Computed values

According to DFT (PBEsol), Mo₃TaW₂ (space group P2/m, No. 10) has a longitudinal wave speed cL in a polycrystal of 5.567 km/s, a transverse wave speed cT in a polycrystalline solid of 2.970 km/s and an elastic Debye temperature θD of 393.8 K. According to DFT-LDA, ordered MoGe₀.₅Si₁.₅ (space group Pmm2, No. 25) (keeping the Ti₂GeSi₃ lattice) has a D(E) averaged from about 0.2 eV below to about 0.2 eV above EF of 0.341 states/eV per atom. At the DFT (PBEsol) level, CsO₃Cl (space group R3m, No. 160) shows a mean atomic volume of 19.3 Å³/atom. In experiments on CsO3Cl (R3m), the volume is 19.67 Å³/atom (298 K, diffraction). At the PET-OMat-S (machine-learned potential) level, In₂CuLiTe₂Se₂ (space group Fmm2, No. 42) shows a transverse wave speed cT in a polycrystalline solid of 1.797 km/s and an elastic Debye temperature θD of 194.3 K. According to r2SCAN meta-GGA, BeHgS2 (space group Pmn21) has a calculated smallest direct gap of 1.457 eV. At the DFT (PBEsol) level, barium aluminum tantalate (space group Fm3̄m, No. 225) (remark: without LO-TO splitting) shows a highest phonon wavenumber at q = 0 (without LO–TO splitting) of 780 cm-1. At the DFT (PBEsol) level, ZnSnTeO6 (space group P312) (remark: without LO-TO splitting) shows a highest phonon wavenumber at q = 0 (without LO–TO splitting) of 644 cm-1. At the HSE06 hybrid DFT level, InKC₂O₆ (space group R3̄, No. 148) (biaxially strained by +1.6% in the (0001) plane) shows a calculated smallest direct gap of 5.811 eV, a strain energy Es of 2.579 meV/atom and a mean biaxial stress (tension positive) of 1.958 GPa.